TaAs [P63/mmc]
functional: rev-vdW-DF2
density of states within about 0.2 eV of the Fermi level: 0.558 states/eV per atom
mean Fermi velocity: 4.700 10⁵ m/s

ZrTaSTe3 [P3m1], +1.5% biaxial strain in the (0001) plane
functional: rVV10
density of states within about 0.2 eV of the Fermi level: 0.695 states/eV per atom
energy relative to the unstrained cell: 3.199 meV/atom
mean in-plane stress, positive in tension: 1.321 GPa

lonsdaleite elemental silicon, +1.5% shear strain between [11-20] and [0001]
functional: mBJ
remark: doubtful
electron effective mass: 0.30 electron masses
observed: unstrained Si (Fd-3m): electron mass = 0.26 mₑ (a conductivity mass)

CoMoIrRh [Pmmm]
functional: r²SCAN
formation energy: -0.07 eV per atom

Ba2Pd6GeAs [R-3m]
functional: HSE06
volume: 21.9 Å³ per atom

ordered Mo0.5W0.5STe [P-6m2]
functional: rev-vdW-DF2
formation energy: -0.53 eV per atom

V7Mo2 [C2/m], at 2 GPa
functional: LDA
density of states within about 0.2 eV of the Fermi level: 1.351 states/eV per atom

Sr3Al2Cd4 [C2/m]
functional: PBEsol
mean distance to the nearest neighbour: 2.961 Å
lattice constant a: 11.57 Å
lattice constant b: 4.881 Å
lattice constant c: 9.301 Å
mean distance from the Cd site to its 3 nearest neighbours: 2.864 Å

ordered In0.5Al0.5Sb0.5As0.5 [P3m1]
functional: r2SCAN0
theoretical band gap: 1.51 eV

ZrNbV4 [Cm]
functional: HSE06
volume: 15.6 Å³ per atom

AuVO3 [R-3]
functional: r2SCANh
theoretical band gap: 1.35 eV

SiPd2 [I4/mmm]
functional: LDA+SOC
density of states within about 0.2 eV of the Fermi level: 0.362 states/eV per atom

Nb4GaC2 [R-3m], +2% uniaxial strain along [11-20], other dimensions held
functional: r²SCAN
density of states within about 0.2 eV of the Fermi level: 0.404 states/eV per atom
energy relative to the unstrained cell: 6.278 meV/atom
uniaxial stress, positive in tension: 6.856 GPa

C3H4I2O2 [P21/c], at 0.5 GPa
functional: r2SCAN+D3(BJ)-ATM
volume: 15.7 Å³ per atom
observed: C3H4I2O2 (P21/c) at ambient pressure: volume = 16.35 Å³/atom (130 K, diffraction)

ordered Cs2.5K0.5Bi [P-6m2]
functional: SevenNet-0 (machine-learned potential)
bulk modulus: 11 GPa

Zn3SeTe2 [Cc]
functional: PET-MAD-S 1.6 (machine-learned potential)
formation energy: -0.68 eV per atom